Rh₂FeMn [Fm3̄m, No. 225] | DFT (PBEsol) (remark: doubtful) | net magnetic moment 2.16 μB/atom
FePt [R3̄m, No. 166], (101̄0) facet, t_film = 3.9 Å | DFT (PBEsol) | net magnetic moment 1.75 μB/atom
V2MnCo [P4/mmm], (110) surface, 8.1 Å film | DFT (PBEsol) | net magnetic moment 0.11 μB/atom
Bi₂MnS₂Te₂ [R3m, No. 160], atomically thin sheet, N = 2 layers | rev-vdW-DF2 | net magnetic moment 0.71 μB/atom
Co₃La₂ [Cmce, No. 64], (110) facet, t_film = 4.3 Å | DFT (PBEsol) | net magnetic moment 0.50 μB/atom
Mn9AgIr2N3 [P-3m1] | DFT (PBEsol) | net magnetic moment 1.81 μB/atom
TiN [P6̄m2, No. 187], (112̄0) facet, t_film = 7.2 Å | DFT (PBEsol) | net magnetic moment 0.10 μB/atom
PbFCl-type SmOCl | HSE06+D3(BJ)-ATM | net magnetic moment 1.67 μB/atom
Rh, (110)-oriented film, roughly 13 Å in thickness, outermost Rh sites occupied by Ni | DFT (PBE) | net magnetic moment 0.00 μB/atom
Ni₂Fe [P2/m, No. 10], (001) facet, t_film = 18.1 Å | DFT (PBEsol) | net magnetic moment 1.35 μB/atom
CoCu2 [C2/m] | DFT (PBE) | net magnetic moment 0.48 μB/atom
MgMnS2 [Cm] | DFT (PBE) (remark: not the ground state) | net magnetic moment 1.25 μB/atom
Fe3Ge [Pm-3m] | DFT (PBEsol) | net magnetic moment 1.57 μB/atom; vs experiment: saturation moment per atom 1.65 μB (cubic)
D03 PrMg₃ | DFT (PBEsol) (remark: not the ground state) | net magnetic moment 0.60 μB/atom
GaFeMnAs [P2₁, No. 4] | DFT (PBEsol) | net magnetic moment 0.75 μB/atom
Al₂Co, (001)-oriented film, roughly 8 Å in thickness, outermost Al sites occupied by Ru | DFT (PBE) | net magnetic moment 0.95 μB/atom
Ni [Fm-3m] | DFT (PBEsol) | net magnetic moment 0.63 μB/atom; vs experiment: saturation moment per atom 0.606 μB (extrapolated to 0 K)
FeCo, (010)-oriented film, approximately 12 Å thick, {110} in cubic notation, with tungsten replacing the outermost iron | DFT (PBEsol) | net magnetic moment 1.41 μB/atom
CuAu-type PtNi, (110) facet, t_film = 5.7 Å | DFT (PBEsol) (remark: doubtful) | net magnetic moment 0.57 μB/atom
CuCo [P2/m, No. 10] | DFT (r2SCAN) | net magnetic moment 0.89 μB/atom
FeSe [P6₃/mmc, No. 194], (112̄0) facet, t_film = 5.6 Å | DFT (PBEsol) | net magnetic moment 0.78 μB/atom
NiPd [Pmmn, No. 59], (001) facet, t_film = 5.4 Å | DFT (PBE) | net magnetic moment 0.60 μB/atom
Co₂ICl₃, atomically thin sheet | optB86b-vdW | net magnetic moment 0.97 μB/atom
CoMnBa₂O₆ [P3̄m1, No. 164] | DFT (r2SCAN) | net magnetic moment 0.40 μB/atom
CrO₂, (001)-oriented film, roughly 7 Å in thickness, outermost O sites occupied by Se | DFT (PBE) | net magnetic moment 0.69 μB/atom
rhombohedral CrBr₃ | DFT (PBEsol) | net magnetic moment 0.75 μB/atom; vs experiment: saturation moment per atom 0.769 μB (rhombohedral layered, single crystal, 2 K, SQUID magnetometry)
CsCl-type CoSi, (110) facet, t_film = 7.8 Å | DFT (PBEsol) | net magnetic moment 0.09 μB/atom
MnPS₃ [C2/m, No. 12], atomically thin sheet, layer count 1 | optB88-vdW (remark: not the ground state) | net magnetic moment 1.00 μB/atom
FeMoSi2 [P21], (100) surface, 9.3 Å film | DFT (PBE) | net magnetic moment 0.28 μB/atom
L10 NiFe [P4/mmm], (101) surface, 6.2 Å film | revPBE | net magnetic moment 1.73 μB/atom
Au₄Cr [I4/m, No. 87] | DFT (PBE) | net magnetic moment 0.77 μB/atom
NiPSeS2, sheet | DFT (PBE) (remark: not the ground state) | net magnetic moment 0.38 μB/atom